Simulation summary

Measurements on unstrained ZnSe (wurtzite, P63mc) find a = 4 Å (metastable phase) and a density of 5.26 g/cm³ (300 K). Within GGA-PBE, hexagonal zinc monoselenide (ε_biax = -1.5% in the (0001) plane) is found to have a lattice constant a of 3.988 Å, a lattice constant c of 6.710 Å, a density of 5.188 g/cm³, a mean distance to the nearest neighbour of 2.462 Å, a shortest distance from Zn to its first shell of neighbours of 2.462 Å and a longest distance from Zn to its first shell of neighbours of 2.483 Å. Within GGA-PBEsol, MnFePtNi in No. 47 (remark: not the ground state) is found to have a lattice constant a of 3.620 Å, a lattice constant b of 3.624 Å, a lattice constant c of 3.676 Å, a density of 12.55 g/cm³ and a mean distance to the nearest neighbour of 2.561 Å. Within GGA-PBEsol, L12 NiAu3 in No. 221 is found to have a lattice constant a of 3.970 Å, a density of 17.24 g/cm³ and a mean distance to the nearest neighbour of 2.807 Å. ordered AlAs0.5Sb0.5 in No. 123 (pressurized to 2 GPa) was studied in r²SCAN, where its lattice constant a equals 3.883 Å, its lattice constant c equals 5.443 Å, its density equals 5.070 g/cm³, its mean distance to the nearest neighbour equals 2.722 Å, its shortest distance from As to its first shell of neighbours equals 2.722 Å and its longest distance from As to its first shell of neighbours equals 2.746 Å. Within GGA-PBE, CsRbPtCl6 in F-43m (at 3 GPa) is found to have a lattice constant a of 9.802 Å, a density of 4.415 g/cm³, a mean distance to the nearest neighbour of 2.590 Å, a shortest distance from Cs to its first shell of neighbours of 3.467 Å, a longest distance from Cs to its first shell of neighbours of 3.467 Å and a change in volume of -16.12 %. Within GGA-PBEsol, InScO3 in No. 194 (ε_biax = +1% in the (0001) plane) is found to have a lattice constant a of 3.459 Å, a lattice constant c of 12.42 Å, a density of 5.363 g/cm³, a mean distance to the nearest neighbour of 2.086 Å, a shortest distance from In to its first shell of neighbours of 2.235 Å and a longest distance from In to its first shell of neighbours of 2.235 Å. CdCr2B2O7 in Pmn21 was studied in PBE+U, where its lattice constant a equals 11.56 Å, its lattice constant b equals 5.357 Å and its lattice constant c equals 3.996 Å. Within GGA-PBE, Fe7Co in No. 10 (ε_biax = +0.8% in the (100) plane) is found to have a lattice constant a of 2.448 Å, a lattice constant b of 4.045 Å, a lattice constant c of 9.401 Å, a density of 8.057 g/cm³, a mean distance to the nearest neighbour of 2.448 Å and a shortest distance from Co to its first shell of neighbours of 2.448 Å. Experimentally, WP2 (alpha, monoclinic OsGe2-type, C2/m) has a = 8.49, b = 3.162, c = 7.456 Å (single crystal, single-crystal X-ray diffraction, on the paper's own axes). Experimentally, unstrained WP2 (α, C2/m) has a density of 9.3 g/cm³. Within GGA-PBEsol, tungsten diphosphide in No. 12 (uniaxial strain ε = -3% along [010]) is found to have a lattice constant a of 8.483 Å, a lattice constant b of 3.055 Å, a lattice constant c of 7.512 Å, a density of 9.598 g/cm³, a mean distance to the nearest neighbour of 2.372 Å and a shortest distance from P to its first shell of neighbours of 2.182 Å. BaTi2SnO6 in Fm-3m was studied in GGA-PBEsol, where its lattice constant a equals 7.873 Å, its density equals 6.095 g/cm³ and its mean distance to the nearest neighbour equals 2.131 Å. Within r²SCAN, MgZnSiO4 in No. 74 (uniaxial strain ε = -2.4% along [010]) is found to have a lattice constant a of 5.720 Å, a lattice constant b of 5.636 Å, a lattice constant c of 8.175 Å, a density of 4.581 g/cm³, a mean distance to the nearest neighbour of 1.773 Å and a shortest distance from Mg to its first shell of neighbours of 2.057 Å. Fe2CoNi in P-6m2 (-1% biaxial strain in the (11-20) plane) was studied in GGA-PBEsol, where its lattice constant a equals 2.440 Å, its lattice constant c equals 8.033 Å, its density equals 9.111 g/cm³, its mean distance to the nearest neighbour equals 2.440 Å, its shortest distance from Fe to its first shell of neighbours equals 2.440 Å and its longest distance from Fe to its first shell of neighbours equals 2.474 Å. Within GGA-PBEsol, ordered Mg0.5Zn0.5O in No. 156 (ε_biax = +2% in the (0001) plane) is found to have a lattice constant a of 3.333 Å, a lattice constant c of 4.994 Å, a density of 4.207 g/cm³, a mean distance to the nearest neighbour of 1.987 Å, a shortest distance from Zn to its first shell of neighbours of 1.992 Å and a longest distance from Zn to its first shell of neighbours of 1.995 Å. A sheet of W2S3Se (+3% uniaxial strain along a shortest lattice vector) was studied in LDA, where its lattice constant a equals 3.247 Å, its lattice constant b equals 5.419 Å, its mean distance to the nearest neighbour equals 2.394 Å, its height between the outermost atoms equals 3.244 Å, its shortest distance from S to its first shell of neighbours equals 2.367 Å and its longest distance from S to its first shell of neighbours equals 2.405 Å. ordered W0.5Mo0.5N in No. 156 (ε_biax = +1.5% in the (11-20) plane) was studied in GGA-PBE, where its lattice constant a equals 2.958 Å, its lattice constant c equals 6.451 Å, its density equals 10.64 g/cm³, its mean distance to the nearest neighbour equals 2.020 Å, its shortest distance from W to its first shell of neighbours equals 2.008 Å and its longest distance from W to its first shell of neighbours equals 2.091 Å. Within rev-vdW-DF2, SrLaC12 in No. 123 is found to have a lattice constant a of 4.376 Å, a lattice constant c of 10.55 Å, a density of 3.047 g/cm³ and a mean distance to the nearest neighbour of 1.554 Å. Within GGA-PBEsol, Ca3PSb in No. 25 is found to have a lattice constant a of 4.566 Å, a lattice constant b of 5.253 Å, a lattice constant c of 7.021 Å, a density of 2.692 g/cm³, a mean distance to the nearest neighbour of 2.902 Å and a shortest distance from P to its first shell of neighbours of 2.837 Å. YCuCoP2 in I-4m2 (-4.5% uniaxial strain along [001]) was studied in GGA-PBE, where its lattice constant a equals 3.922 Å, its lattice constant c equals 9.234 Å, its density equals 6.391 g/cm³, its mean distance to the nearest neighbour equals 2.424 Å, its shortest distance from Y to its first shell of neighbours equals 2.998 Å and its longest distance from Y to its first shell of neighbours equals 3.029 Å. Within GGA-PBE, Au4In7Bi in No. 38 (ε_biax = +1.6% in the (100) plane) is found to have a lattice constant a of 4.672 Å, a lattice constant b of 9.734 Å, a lattice constant c of 13.63 Å, a density of 9.647 g/cm³, a mean distance to the nearest neighbour of 2.895 Å and a shortest distance from In to its first shell of neighbours of 2.870 Å. Within GGA-PBEsol, MnZn3SeTe3 in No. 38 (pressurized to 4 GPa) is found to have a lattice constant a of 4.172 Å, a lattice constant b of 8.209 Å, a lattice constant c of 11.73 Å, a density of 5.893 g/cm³, a mean distance to the nearest neighbour of 2.488 Å and a shortest distance from Te to its first shell of neighbours of 2.546 Å. ordered In0.5Al0.5Bi in No. 160 (ε_biax = +1.6% in the (0001) plane) was studied in GGA-PBEsol, where its lattice constant a equals 4.688 Å, its lattice constant c equals 22.35 Å, its density equals 6.554 g/cm³, its mean distance to the nearest neighbour equals 2.800 Å, its shortest distance from In to its first shell of neighbours equals 2.887 Å and its longest distance from In to its first shell of neighbours equals 2.904 Å. Within GGA-PBE, Pd2Ni2GeSi3 in No. 6 (ε_biax = -1% in the (001) plane) is found to have a lattice constant a of 5.426 Å, a lattice constant b of 3.415 Å, a lattice constant c of 6.029 Å, a density of 7.239 g/cm³, a mean distance to the nearest neighbour of 2.355 Å and a shortest distance from Ge to its first shell of neighbours of 2.417 Å. Within GGA-PBEsol, CaCdZn2O4 in No. 38 (ε_biax = +3% in the (010) plane) is found to have a lattice constant a of 3.537 Å, a lattice constant b of 7.609 Å, a lattice constant c of 8.917 Å, a density of 4.805 g/cm³, a mean distance to the nearest neighbour of 2.045 Å and a shortest distance from Zn to its first shell of neighbours of 1.989 Å. Within r²SCAN, BaCaHfZrO6 in No. 82 is found to have a lattice constant a of 5.752 Å, a lattice constant c of 8.344 Å, a density of 6.533 g/cm³, a mean distance to the nearest neighbour of 2.187 Å, a shortest distance from Hf to its first shell of neighbours of 2.075 Å and a longest distance from Hf to its first shell of neighbours of 2.078 Å. Within GGA-PBEsol, AuAsSSe in No. 160 (pressurized to 3 GPa) is found to have a lattice constant a of 3.695 Å, a density of 7.162 g/cm³, a mean distance to the nearest neighbour of 2.350 Å and a mean distance from the As site to its 6 nearest neighbours of 2.576 Å. Within GGA-PBEsol, FeWN2 in P-6m2 is found to have a lattice constant a of 2.841 Å, a lattice constant c of 10.64 Å, a density of 11.95 g/cm³, a mean distance to the nearest neighbour of 2.110 Å, a shortest distance from N to its first shell of neighbours of 2.108 Å and a longest distance from N to its first shell of neighbours of 2.117 Å. Measurements on unstrained PbTiO3 (P4mm) find a density of 7.78 g/cm³ (ceramic). Measurements on unstrained PbTiO3 (tetragonal perovskite, P4mm) find a = 3.902, c = 4.156 Å (single crystal, 298 K, neutron diffraction). macedonite (lead(II) titanate) (ε_biax = -0.8% in the (001) plane) was studied in GGA-PBEsol, where its lattice constant a equals 3.844 Å, its lattice constant c equals 4.307 Å, its density equals 7.908 g/cm³, its mean distance to the nearest neighbour equals 1.990 Å, its shortest distance from Ti to its first shell of neighbours equals 1.766 Å and its longest distance from Ti to its first shell of neighbours equals 1.962 Å. Within GGA-PBE, VMo3Ge4Si4 in No. 44 (ε_biax = +2.4% in the (001) plane) is found to have a lattice constant a of 4.722 Å, a lattice constant b of 9.445 Å, a lattice constant c of 8.007 Å, a density of 6.897 g/cm³, a mean distance to the nearest neighbour of 2.625 Å and a shortest distance from Si to its first shell of neighbours of 2.586 Å. Within GGA-PBE, lithium metathiogermanate in No. 9 is found to have a lattice constant a of 6.656 Å, a lattice constant b of 11.97 Å, a lattice constant c of 6.489 Å, a density of 2.432 g/cm³, a mean distance to the nearest neighbour of 2.281 Å and a β of the conventional cell of 105.2 °. Ag4Cu3Al in No. 25 (ε_biax = +2% in the (100) plane) was studied in r²SCAN, where its lattice constant a equals 2.793 Å, its lattice constant b equals 9.029 Å, its lattice constant c equals 4.814 Å, its density equals 8.879 g/cm³, its mean distance to the nearest neighbour equals 2.665 Å and its shortest distance from Ag to its first shell of neighbours equals 2.690 Å. Cr2SbTe in No. 187 was studied in GGA-PBEsol, where its lattice constant a equals 3.991 Å, its lattice constant c equals 5.774 Å, its density equals 7.367 g/cm³ and its mean distance to the nearest neighbour equals 2.715 Å. HfSi5C5Sn in No. 156 (pressurized to 15 GPa) was studied in GGA-PBEsol, where its lattice constant a equals 3.067 Å, its lattice constant c equals 17.59 Å, its density equals 5.769 g/cm³, its mean distance to the nearest neighbour equals 1.924 Å, its shortest distance from Si to its first shell of neighbours equals 1.806 Å and its longest distance from Si to its first shell of neighbours equals 1.883 Å.